perovskite NaO₃Os was studied in BEEF-vdW (remark: in its own antiferromagnetic order), where its net magnetic moment μ equals 0.00 μB per atom.
C15 Fe₂Lu [Fd3̄m] was studied in BEEF-vdW, where its net magnetic moment μ equals 1.13 μB per atom. In experiments on it, the net moment is 0.967 μB/atom.
Within rVV10, O₁₃V₆ [C2/m] is found to have a net magnetic moment μ of 0.21 μB per atom.
Fe₂SnV [Fm3̄m] was studied in r2SCAN+rVV10 (remark: in its own antiferromagnetic order), where its net magnetic moment μ equals 0.00 μB per atom.